Calculated properties

tetragonal Ti2NbNi (P4/mmm)
functional: vdW-DF-cx
average volume per atom: 15.0 Å³ per atom

tetragonal YHfZn2 (P4/mmm)
functional: DFT (r2SCAN)
average volume per atom: 19.9 Å³ per atom

cubic BaMoO3, -2% [111] uniaxial strain
functional: HSE12s+SOC
average volume per atom: 12.8 Å³ per atom

Ta2NbWAg2 (Cmmm)
functional: hybrid DFT (HSE06)
average volume per atom: 17.6 Å³ per atom

Zr3N2 (R-3m)
functional: PET-OMat-S (machine-learned potential)
average volume per atom: 14.6 Å³ per atom

hexagonal Pt5Al (P-62m)
functional: r²SCAN+D3(BJ)
average volume per atom: 14.8 Å³ per atom

cubic tungsten triselenide (Pm-3m), (001)-plane biaxial strain: +0.8%
functional: DFT (r2SCAN)
average volume per atom: 30.1 Å³ per atom

tetragonal tungsten hemiboride (I4/mcm), +3% [100] uniaxial strain
functional: DFT (PBEsol)
average volume per atom: 12.3 Å³ per atom
experimental value: unstrained W2B (I4/mcm): volume 12.26 Å³/atom (diffraction)

tetragonal LaNb2Ru3 (P4/mmm), (100)-plane biaxial strain: +2.4%
functional: SevenNet-0 (machine-learned potential)
average volume per atom: 18.3 Å³ per atom

monoclinic K2PbI4 (C2/m)
functional: DFT (PBEsol)
average volume per atom: 42.4 Å³ per atom

SrNb2Au2 (I4/mmm)
functional: DFT (r2SCAN)
average volume per atom: 22.1 Å³ per atom

cubic FeTaF6 (Fm-3m)
functional: DFT (r2SCAN)
average volume per atom: 16.2 Å³ per atom

orthorhombic GaSc4N5 (Imm2)
functional: DFT (r2SCAN)
average volume per atom: 13.8 Å³ per atom

tetragonal Li2MgCdAs2 (P-4m2)
functional: DFT (PBEsol)
average volume per atom: 19.8 Å³ per atom

hexagonal Sc2TeS (P6_3/mmc)
functional: hybrid DFT (HSE06)
average volume per atom: 20.7 Å³ per atom

CsTlCu2Cl4 (I222)
functional: r²SCAN+SOC
average volume per atom: 30.6 Å³ per atom

trigonal RbScGeCl6 (P312)
functional: BLYP
average volume per atom: 34.1 Å³ per atom

tetragonal ZrTaN (P4/nmm)
functional: mBEEF
average volume per atom: 14.2 Å³ per atom

hexagonal potassium fluoride (P6_3/mmc)
functional: DFT (r2SCAN)
average volume per atom: 23.0 Å³ per atom
experimental value: KF (Fm-3m): volume 19.11 Å³/atom (diffraction)

orthorhombic HfTiPd2W2 (Imm2), +0.75% [010] uniaxial strain
functional: mBEEF
average volume per atom: 16.6 Å³ per atom

BaPt3Si2 (P6/mmm)
functional: DFT (r2SCAN)
average volume per atom: 18.6 Å³ per atom

tetragonal K2MgH4 (I4/mmm)
functional: DFT (PBEsol)
average volume per atom: 15.2 Å³ per atom
experimental value: volume 15.82 Å³/atom (diffraction)

TiCr3 (Immm)
functional: MACE-MPA-0 (machine-learned potential)
average volume per atom: 12.8 Å³ per atom

tetragonal Mg3TaIr4 (P4/mmm)
functional: LAK
average volume per atom: 15.3 Å³ per atom

tetragonal RbClF (I4/mmm)
functional: SevenNet-l3i5 (machine-learned potential)
average volume per atom: 26.2 Å³ per atom

CuAu2AgIn (P3m1)
functional: DFT-LDA
average volume per atom: 17.9 Å³ per atom

cubic TiMo2 (Fd-3m)
functional: DFT (r2SCAN)
average volume per atom: 16.8 Å³ per atom

trigonal AuPd4In (P3m1)
functional: OFR2
average volume per atom: 16.1 Å³ per atom

tetragonal Ba2BeN2 (I4/mmm)
functional: PET-OMat-S (machine-learned potential)
average volume per atom: 21.0 Å³ per atom

BaCd2AgSi (I4mm)
functional: DFT (r2SCAN)
average volume per atom: 24.8 Å³ per atom

rhombohedral AgAs3 (R-3m)
functional: hybrid DFT (HSE06)
average volume per atom: 19.6 Å³ per atom

trigonal VHfTaC3 (P-3m1)
functional: r²SCAN+SOC
average volume per atom: 10.8 Å³ per atom